Simulation summary

[PBEsol] B2 N1 P1 (P4̄m2, tetragonal), [001] axis strained uniaxially by +1%: elastic stiffness coefficient c33 = 503.4 GPa, elastic stiffness coefficient c44 = 243.1 GPa, strain energy E_s = 1.196 meV atom⁻¹, axial stress under uniaxial loading (tensile positive) = 4.557 GPa, Poisson's ratio (Hill) = 0.142, polycrystalline longitudinal sound velocity = 12.63 km/s
[PBE+D4+U] B3 zinc oxide: cell volume per atom = 10.9 A^3/atom [measured: ZnO (P63mc): volume = 11.80 Å³/atom (diffraction)]
[PBEsol] rutile-type ruthenium dioxide, [001] axis strained uniaxially by +0.5%: phonon resistivity ρ_ph perpendicular to c at T = 300 K = 37.16 μΩ cm, c-axis electron-phonon resistivity at 300 K = 39.02 μΩ cm, λ_ep = 0.824, electron mean free path at 300 K = 4.462 nm [measured: unstrained RuO2 (P42/mnm): resistivity = 35.2 μΩ cm (295 K), resistivity = 36 μΩ cm (along c, 295 K, AC four-probe)]
[r2SCAN] nickeline (nickel arsenide) (P6₃/mmc, hexagonal), ε_biax = +2% in the (112̄0) plane: DOS near E_F (about ±0.2 eV) = 0.466 states/eV per atom, average electron speed at the Fermi level = 6.517 10⁵ m/s, Drude ħω_p (rms average over x, y and z) = 6.568 eV, (ρλ)_avg over directions = 8.665 10⁻¹⁶ Ω m²
[PBEsol] C3 Hf2 Ta1 (P3̄m1, trigonal): bulk modulus = 285 GPa
[PET-OMAD-S (machine-learned potential)] Cu1 Pt1 Ti1 W1 (P4mm, tetragonal) (remark: doubtful: the cell is unstable against strain in DFT): bulk modulus = 212 GPa
[PET-OMat-S (machine-learned potential)] H-phase Ti₂CS, at p = 10 GPa: cell volume per atom = 11.9 A^3/atom [measured: Ti2CS (P63/mmc) at ambient pressure: volume = 12.49 Å³/atom (diffraction)]
[PET-OMAD-S (machine-learned potential)] Ca1 Ga1 Ge1 H1 (P3m1, trigonal): Hill shear modulus = 33.35 GPa, aggregate Young's modulus Y (VRH) = 82.99 GPa, elastic stiffness coefficient c11 = 130.9 GPa, elastic stiffness coefficient c12 = 46.58 GPa, elastic stiffness coefficient c13 = 27.08 GPa, elastic stiffness coefficient c33 = 62.81 GPa
[AM05] tetragonal magnesium hydride, sheared by +2.25% between the [001] and [100] axes: strain energy E_s = 0.573 meV atom⁻¹, shear stress component = 0.793 GPa
[PBEsol] half-Heusler LuNiSb (remark: doubtful: the gap is so narrow that the bands may be inverted): electron effective mass = 0.69 m0
[MACE-MPA-0 (machine-learned potential)] Al1 B1 P2 (R3m, rhombohedral), ε_biax = -1% in the (112̄0) plane: strain energy E_s = 1.719 meV atom⁻¹, average in-plane stress (tensile positive) = -1.702 GPa
[r2SCAN] C1 Mo1 W1 (R3m, rhombohedral): lowest optical phonon frequency at Γ (imaginary shown as negative) = 135.6 cm^-1, phonon resistivity ρ_ph perpendicular to c at T = 300 K = 11.89 μΩ cm, c-axis electron-phonon resistivity at 300 K = 18.21 μΩ cm, λ_ep = 0.489, electron mean free path at 300 K = 6.558 nm
[HSE06@PBE] B3 N2 P1 (I4̄m2, tetragonal), ε_biax = -1% in the (100) plane: calculated lowest direct band-gap energy E_dir = 2.388 eV
[PBEsol] C2 Si1 Ta1 (P3m1, trigonal) (remark: without LO-TO splitting): top zone-centre optical mode = 730 cm^-1
[PBEsol+D3] potassium fluoride (Fm3̄m, cubic), ε_biax = +1% in the (001) plane: strain energy E_s = 0.490 meV atom⁻¹, average in-plane stress (tensile positive) = 0.757 GPa
[PBEsol+D3] Al2 As1 In1 P2 (I4̄m2, tetragonal), +3% biaxial strain parallel to (001), zero out-of-plane strain: strain energy E_s = 20.31 meV atom⁻¹, average in-plane stress (tensile positive) = 4.458 GPa
[PBEsol] Li2O (Fm-3m), at 10 GPa (remark: doubtful): directionally averaged hole effective mass (harmonic mean) = 1.323 m0
[r2SCAN] hcp La (P63/mmc): DOS near E_F (about ±0.2 eV) = 1.782 states/eV per atom, Drude ħω_p (rms average over x, y and z) = 4.885 eV, in-plane Drude plasma frequency = 4.574 eV, unscreened plasma frequency along c = 5.454 eV, (ρλ)_avg over directions = 9.577 10⁻¹⁶ Ω m², basal-plane ρλ = 11.58 10⁻¹⁶ Ω m²
[TPSS] silicon carbide (P6̄m2, hexagonal) (remark: doubtful: it includes the strain energy of another functional's geometry): energy difference ΔE with respect to the zincblende phase = 1334 meV atom⁻¹
[SCAN] wurtzite magnesium selenide (P6₃mc, hexagonal): energy relative to the rock-salt phase = -18.73 meV atom⁻¹
[PBE+D3(BJ)] brucite MgH₂O₂ (P3̄m1, trigonal), [112̄0] axis strained uniaxially by +1%: bulk modulus = 56 GPa [measured: unstrained MgH2O2 (brucite, P-3m1): bulk modulus = 39.6 GPa]
[PBEsol] D022 TaAl3 (I4/mmm) (remark: doubtful): ρ(300 K) = 23.7 μΩ cm [measured: resistivity = 141.9 μΩ cm]
[r2SCAN] Na5Li3Te4 (P-43m) (remark: doubtful: it includes the strain energy of another functional's geometry): ΔH_f = -1.13 eV/atom
[MACE-MPA-0 (machine-learned potential)] Ge4 V1 W1 (P4/mmm, tetragonal): cell volume per atom = 15.2 A^3/atom
[LDA] Ge1 Si3 (P3m1, trigonal): cell volume per atom = 20.0 A^3/atom
[r2SCAN] CuAu-ordered GaAlN₂ (P4̄m2, tetragonal): electron effective mass = 0.26 m0
[PBEsol] Pt1 Te1 (P6̄m2, hexagonal), cell parameters taken from ZrTe: mean nearest-neighbour distance = 2.893 angstrom, ⟨d⟩ from the Pt site to its 6 NNs = 2.893 angstrom
[PBEsol] iridium, sheared by +6.75% between the [001] and [110] axes: DOS near E_F (about ±0.2 eV) = 0.925 states/eV per atom, average electron speed at the Fermi level = 7.732 10⁵ m/s, Drude ħω_p (rms average over x, y and z) = 10.75 eV, (ρλ)_avg over directions = 3.648 10⁻¹⁶ Ω m², strain energy E_s = 58.56 meV atom⁻¹, shear stress component = 19.56 GPa [measured: Ir (Fm-3m): product of resistivity and mean free path = 3.8 10⁻¹⁶ Ω m² (film, 295 K, by Fuchs' model, Fuchs-Sondheimer fit of resistivity against thickness)]
[PET-OMat-S (machine-learned potential)] Ag2 Ge1 Zn1 (F4̄3m, cubic): ΔH_f = 0.13 eV/atom
[CHGNet 0.3.0 (machine-learned potential)] tetragonal cesium superoxide: cell volume per atom = 25.5 A^3/atom [measured: volume = 24.55 Å³/atom (diffraction)]
[PET-OMAD-S (machine-learned potential)] Nb1 Ru1 Si1 (F4̄3m, cubic): cell volume per atom = 16.7 A^3/atom
[r2SCAN] B2 MgAg (Pm3̄m, cubic): ρ(300 K) = 3.8 μΩ cm [measured: resistivity = 4.873 μΩ cm]